hybrid DFT (HSE06) run on Pd4NiCuSn2 (Pmmm), +3% shear strain between [010] and [001] finished: theoretical VBM–CBM gap = 0.0 eV
DFT (r2SCAN) run on chalcopyrite MgSiP2, under uniaxial strain of -3% in the [110] direction finished: theoretical VBM–CBM gap = 1.7 eV [experimental value: unstrained MgSiP2 (chalcopyrite, I-42d): band gap = 2.34 eV (UV-vis-NIR transmittance)]
hybrid DFT (HSE06) run on YMn3Al3GaO12 (R-3), spins 120° order finished: theoretical VBM–CBM gap = 4.5 eV
DFT-LDA run on Li2InGaSSe3 (P1, no. 1) finished: theoretical VBM–CBM gap = 1.9 eV